Computed values

Formula	Symmetry	experiment	Method	Volume [Å³/atom]
Ni2ZnO4 spinel	-	-	LDA	9.4
ordered Na0.5Li0.5Cl	P4/mmm	-	LDA	18.2
K2Sn2O3	R-3m	volume 21.28 Å³/atom (diffraction)	PBEsol	21.3
TiZrSrBaO6	F-43m	-	SevenNet-l3i5 (machine-learned potential)	13.8
ZnSiN2	R-3m	-	PBEsol	8.6
Ga2NAs	R3m	-	PET-MAD-S 1.6 (machine-learned potential)	17.2
RuPdSi2	P21	-	PET-OMAD-S (machine-learned potential)	13.1
GeWO5	Pmma	-	PET-OMat-S (machine-learned potential)	13.0